Calculated properties

LDA predicts that InBNSb (Cm, no. 8) (at 1 GPa) has a density of states within about 0.2 eV of the Fermi energy of 0.307 states/eV per atom and an average v$_{F}$ of 7.158 10⁵ m/s.
PBE gives MoTaS$_{2}$Se$_{2}$ (P$\bar{6}$m2, no. 187) (remark: doubtful: it includes the strain energy of another functional's geometry) an enthalpy of formation of -0.84 eV atom⁻¹.
r²SCAN+rVV10 gives MgGeSn2N4 (C2) (+1.5% shear strain between [001] and [010]) a strain energy of 0.424 meV per atom and a shear stress of 0.609 GPa.
B3LYP gives cubic GeTe (Fm$\bar{3}$m, no. 225) (remark: doubtful: the step to a band edge, which was taken from another method's bands, may not hold here) a calculated band gap of 0.94 eV. As measured, GeTe (R3m) has an optical gap of 0.8 eV (crystalline, approximate absorption edge, probably Burstein-shifted above the true gap).
LDA predicts that AgInCl4 (C2/m) (biaxially strained by -1.5% in the (100) plane) has a mean atomic volume of 22.8 Å³/atom.
PBEsol predicts that NbScBa$_{2}$O$_{6}$ (P4/mmm, no. 123) has a volumetric mass density of 6.130 g/cm^3, an average distance from each atom to its closest neighbor of 2.161 Å, a length of lattice vector a of 4.088 Å, a lattice constant c of 8.243 Å and a ⟨d⟩ from the Sc site to its 6 NNs of 2.091 Å.
r²SCAN+rVV10 predicts that InGa3O6 (Cm) has a calculated direct band gap of 1.873 eV. Measurements on In0.5Ga1.5O3 (alloy, monoclinic beta-Ga2O3 type (dominant), C2/m) find a band gap of 4.55 eV (film).
r2SCAN gives GaIn$_{3}$PSb$_{3}$ (Amm2, no. 38) (on the lattice of In3GaAsSb3) a calculated band gap of 0.00 eV.
PBE gives ordered Sn$_{0.25}$Si$_{0.75}$O$_{2}$ (R3m, no. 160) a calculated direct band gap of 3.343 eV.
PBE+D3(BJ) gives Ta2NbSe2Te4 (Cm) (-1.5% uniaxial strain along [001]) a largest Nb–ligand distance in the first coordination shell of 3.168 Å and a mean strain normal to the load axis of 0.307 %.
WC gives KF (Fm-3m) a mean atomic volume of 18.8 Å³/atom. In experiments on KF (Fm-3m), the volume is 19.11 Å³/atom (diffraction).
PBEsol predicts that RbAu (Pm-3m) (-4.5% biaxial strain in the (001) plane) has a mean atomic volume of 31.2 Å³/atom. Experiment gives unstrained RbAu (Pm-3m) a volume of 34.64 Å³/atom (diffraction).
rSCAN gives Cr$_{4}$AlCuS$_{8}$ (F$\bar{4}$3m, no. 216) a net spin moment of 0.86 Bohr magnetons per atom.
PBE predicts that In6PAs3Sb2 (Pmm2) (remark: doubtful: it includes the strain energy of another functional's geometry) has an enthalpy of formation of -0.16 eV atom⁻¹.
PBEsol gives LaAs (P6$_{3}$/mmc, no. 194) (at 1 GPa) (remark: doubtful) a density of states within about 0.2 eV of the Fermi energy of 0.099 states/eV per atom.
PBE+D3(BJ) predicts that NbPBr (P-6m2) has a length of lattice vector a of 3.265 Å, a lattice constant c of 12.58 Å, a volumetric mass density of 5.826 g/cm^3 and an average distance from each atom to its closest neighbor of 2.584 Å.